| crystal | symmetry | functional | result | observed |
|---|---|---|---|---|
| CaTaN2 | P63/mmc | r²SCAN | net magnetization 0.00 Bohr magnetons per atom | - |
| SrLaCuS3 | No. 62 | HSE | computed direct band gap 2.03 eV; mass density 4.77 g/cc; energy relative to competing phases -23 meV/atom | SrLaCuS3 (alloy, Pnma): band gap = 1.86 eV (diffuse reflectance) |
| La2SiBr2 | P21/m | r2SCAN+rVV10 | heat of formation -1.62 eV atom⁻¹ | - |
| LiLaGe2 | Pnma | r2SCAN+rVV10 | volume per atom 21.4 Å³ per atom | volume = 21.35 Å³/atom (200 K, diffraction) |
| chalcopyrite LiGaTe2 | No. 122 | PBE0 | volume per atom 29.9 Å³ per atom | - |
| ZnInGaS4 | I-4 | HSE | computed direct band gap 3.05 eV; mass density 3.88 g/cc; energy relative to competing phases -3 meV/atom | - |
| stillwellite-type SrBPO5 | - | r²SCAN | mass density 3.75 g/cc; energy relative to competing phases -25 meV/atom; cohesive energy 6.10 eV atom⁻¹ | density = 3.77 g/cm³ (trigonal, experimental density) |
| TlBi | Pm-3m | r²SCAN | energy width of the hyperbolic regime 0.00 eV; chroma in the L*a*b* color space 8; perceptual lightness L* 87; CIE a* -7; color coordinate b* 5; minimum plasma frequency over polarization directions 8.36 eV | - |
| SrPa2Pt3P3 | No. 187 | r²SCAN | mass density 11.33 g/cc; energy relative to competing phases -35 meV/atom; cohesive energy 5.91 eV atom⁻¹; density of states at the Fermi level 0.64 per eV per atom | - |
| TlPdPS4 | No. 132 | r2SCAN+rVV10 | volume per atom 28.3 Å³ per atom | - |
| DyIr3B2 | No. 191 | r²SCAN | electron-phonon resistivity at 300 K 50.5 μΩ cm | - |
| La2CuPaO6 | No. 194 | r²SCAN | net magnetization 0.00 Bohr magnetons per atom | - |